[vdW-DF3-opt2] Ga₂Te₂Se (space group I4₁md): hole eff. mass (directional harmonic avg.) = 0.255 m_e
[DFT-LDA] hexagonal BaBr₂, +3% uniaxial strain along [1-100]: calculated direct band gap = 3.396 eV
[PET-MAD-S 1.6 (machine-learned potential)] Zn₄Hg₂TeSSe₄ (space group C2), +3.6% shear strain between [100] and [010] (remark: without LO-TO splitting): ω_max(Γ) = 284 cm^-1
[r²SCAN+SOC] WN2 (space group P-6m2), +1.2% biaxial strain in the (10-10) plane: volume per atom = 9.7 Å³ per atom; vs expt.: unstrained WN2 (R-3m): volume = 13.18 Å³/atom (diffraction)
[OFR2] MnPt3Ga2 (space group P-3m1) (remark: not the ground state): volume per atom = 14.7 Å³ per atom
[PET-OMat-S+D3(BJ) (machine-learned potential)] Li₃BrICl (space group Cc): B0 = 23 GPa
[DFT-LDA] LiPS (space group P2₁/m): volume per atom = 17.7 Å³ per atom
[GGA-PBEsol] NbTaSr₂F₁₄ (space group Pm), -0.75% biaxial strain in the (001) plane: calculated direct band gap = 4.978 eV